Simulation summary

At the PBE+D3(BJ) level, ordered W0.25Mo0.75S2 (space group Cm) (uniaxial strain ε = +1% along [001]) shows a lattice constant a of 24.05 Å, a lattice constant b of 3.148 Å, a lattice constant c of 5.519 Å, a density of 5.805 g/cm³, a mean distance to the nearest neighbour of 2.402 Å and a shortest distance from S to its first shell of neighbours of 2.399 Å.
At the DFT-PBE level, TiSi2O6 (space group C2) (-2.4% uniaxial strain along [010]) shows a volume of 15.0 Å³/atom.
At the DFT-PBE level, AgInPCl (space group P3m1) shows a bulk modulus of 42 GPa.
According to CHGNet 0.3.0+D3(BJ) (machine-learned potential), pyrite-type GeO2 (at 3 GPa) has a lowest optical phonon at the zone centre (negative if imaginary) of 161.1 cm⁻¹.
At the SevenNet-l3i5 (machine-learned potential) level, Sc2AlN3 (space group P-3m1) (remark: without LO-TO splitting) shows a top optical phonon of 784 cm-1.
At the PET-OMAD-S (machine-learned potential) level, a sheet of MoSeTe (+1.5% uniaxial strain along a shortest lattice vector) shows a lowest optical phonon at the zone centre (negative if imaginary) of 134.7 cm⁻¹.
According to WC, ordered In0.5Al0.5As0.5Sb0.5 (space group R3m) has a volume of 28.6 Å³/atom.
At the DFT-r2SCAN level, cubic GeTe (space group Fm-3m) shows a volume of 26.7 Å³/atom. When it is measured, the volume is 26.81 Å³/atom (diffraction).
At the revPBE level, AuAgGa2 (space group Fm-3m) (at 12 GPa) shows a density of states within about 0.2 eV of the Fermi level of 0.379 states/eV per atom and a mean Fermi velocity of 10.56 10⁵ m/s.
According to DFT-PBEsol, HfSiO4 (space group P21) has a hole mass (harmonic mean over directions) of 1.729 m_e.
According to DFT (LDA), a two-dimensional structure of HfPtS2Se2 (under an in-plane biaxial strain of +1.6%) has a mean electron mass of 0.37 m_e.
At the DFT-PBE level, a sheet of TaS2 (remark: without LO-TO splitting) shows a top optical phonon of 385 cm-1.